Sb2S3 (R-3m) / DD-r2SCANH with spin-orbit coupling / excess of the least direct gap over the band gap by DD-r2SCANH 0.00 eV
V6CoSi (No. 200) / r2SCAN meta-GGA / bulk modulus 205 GPa
ZnSnP2 (Pna21), (100) surface / r2SCAN meta-GGA / surface energy 0.75 J/m²
Pd4Cu3H3 (No. 107), spin-orbit: if heavy / r2SCAN with the coupling to phonons / Sommerfeld coefficient γ in r2SCAN, with any correction for spin-orbit coupling 6.75 mJ/(mol K²)
In2MoS2 (P63/mmc) / r2SCAN meta-GGA / spin polarisation of the current, negative for the minority spin 0.00 % / lowest plasma frequency of any direction 2.91 eV / highest plasma frequency of any direction 7.82 eV / resistivity times mean free path 14.6 10⁻¹⁶ Ω m² / resistivity times mean free path, along the best axis 11.0 10⁻¹⁶ Ω m² / resistivity times mean free path, along the worst axis 42.0 10⁻¹⁶ Ω m²
Ba4Bi2Te(100) surface (No. 122) / r2SCAN+rVV10 / surface energy 0.59 J/m²
Sr2Bi2CuTi3O12 (No. 5) / r2SCAN meta-GGA / formation energy -2.60 eV per atom
CdPtS3(0001) surface (No. 148) / r2SCAN meta-GGA / ionization energy 6.04 eV
silica (SiO2) (No. 122) / r2SCAN meta-GGA / density 2.99 g/cm³ / energy above competing phases 94 meV/atom / cohesive energy 6.38 eV/atom; vs measured: SiO2 (amorphous, fused quartz fiber): density = 2.2 g/cm³; SiO2 (phase not stated): cohesive energy = 6.4428 eV per atom (standard enthalpy of atomization)
ordered Cd0.5Zn0.5Te0.5S0.5 (No. 156), pair: Cd Zn / a learned potential, in random cells that it relaxed and DFT didn't / ordering energy by a learned potential, in cells that it relaxed and DFT didn't 38 meV per atom
ordered Sn0.5Ge0.5O2 (No. 65), no spin / r2SCAN+U / shear modulus 118 GPa / Young's modulus 302 GPa
Tb4Hf3O12 (No. 2) / r2SCAN meta-GGA / density 9.06 g/cm³ / energy above competing phases 13 meV/atom
Tl4SnTe3 (No. 140) / r2SCAN+rVV10 / formation energy -0.33 eV per atom
tetragonal chromium monoboride / DFT (PBEsol) / shear modulus 245 GPa / Young's modulus 586 GPa
Ta3W2Al (P4/mmm), (103) surface / r2SCAN meta-GGA / work function 4.81 eV
alpha-Rh2As / r2SCAN meta-GGA / formation energy -0.53 eV per atom
Li5Nb5WO18 (No. 1) / G0W0 with the Bethe-Salpeter equation (from r2SCAN) / calculated optical gap by G0W0 and the Bethe-Salpeter equation 4.55 eV / calculated binding energy of the exciton that the optical gap counts 1.42 eV
Y5Pt4AuSnSb4 (No. 82) / r2SCAN meta-GGA / magnetic moment 0.00 μB per atom
LiTaIrAl (F-43m) / HSE06 hybrid DFT / calculated least direct gap 2.06 eV
Y3Ag2AuTe6 (No. 157), temperature: 900, bands: hse06, carriers: holes, doping: 19 / perturbation theory (r2SCAN) / electronic permittivity, as AMSET was given it 9.7
magnesium molybdate (MgMoO4) (No. 11), temperature: 300 / Boltzmann equation in r2SCAN+U / mean lattice thermal conductivity at 300 K by the Boltzmann equation in r2SCAN+U 2.26 W/(m K) / lattice thermal conductivity in its worst direction at 300 K by the Boltzmann equation in r2SCAN+U 1.86 W/(m K) / ratio of the best direction's lattice thermal conductivity to the worst's at 300 K by the Boltzmann equation in r2SCAN+U 1.53 / mean width of the phonons, as a share of their frequency, in r2SCAN+U at 300 K 2.5 % / share of the lattice thermal conductivity that is tunnelling between modes in r2SCAN+U at 300 K 26 %
TlLuTe2 (No. 166) / r2SCAN+rVV10 / calculated band gap 0.76 eV
Mg3Al4C4S (No. 194) / r2SCAN meta-GGA / density 2.93 g/cm³ / energy above competing phases 28 meV/atom / cohesive energy 4.82 eV/atom
ordered Cs1.5Na0.5MoO4 (No. 164) / r2SCAN+rVV10 / bulk modulus 31 GPa
Y5Ge13 (No. 67), wavelength: 633, thickness: 10 / r2SCAN meta-GGA / least plasma energy over polarisations 1.40 eV / ratio of the second-greatest to the greatest of the three principal plasma energies 0.95 / reflectance at 633 nm 61 % / plasmonic quality −ε1/ε2 at 633 nm 0.28 / lightness L* 81 / redness a* 1
Mg2Sn(CN2)N2 (No. 164), temperature: 300 / Boltzmann equation in r2SCAN / mean lattice thermal conductivity in r2SCAN at 300 K 12.5 W/(m K) / lattice thermal conductivity in its worst direction at 300 K by the Boltzmann equation in r2SCAN 8.24 W/(m K) / ratio of the best direction's lattice thermal conductivity to the worst's at 300 K by the Boltzmann equation in r2SCAN 1.78 / mean width of the phonons, as a share of their frequency, at 300 K by the Boltzmann equation in r2SCAN 1.85 % / share of the lattice thermal conductivity that is tunnelling between modes at 300 K by the Boltzmann equation in r2SCAN 2.35 %
boron nitride (BN) (No. 38) / r2SCAN meta-GGA / volume 8.0 Å³ per atom; vs measured: BN (F-43m): volume = 5.91 Å³/atom (diffraction)
LiZrSe2 (No. 164) / r2SCAN meta-GGA / density 5.26 g/cm³ / energy above competing phases 17 meV/atom / cohesive energy 4.63 eV/atom / states at Fermi level 0.40 per eV per atom
B6P (R-3m) / r2SCAN meta-GGA / calculated band gap 2.67 eV; vs measured: band gap = 3.3 eV (boron carbide type, 300 K, indirect, E perpendicular to c, optical absorption)
gadolinium metaborate (GdB3O6) (No. 161) / r2SCAN meta-GGA / volume 11.3 Å³ per atom; vs measured: GdB3O6 (C2/c): volume = 9.81 Å³/atom (diffraction)
Li2Nb2Rh2TlIn (No. 115) / r2SCAN+rVV10 / bulk modulus 153 GPa
ZnPt2O5 (Pmn21) / HSE06 hybrid DFT / volume 10.8 Å³ per atom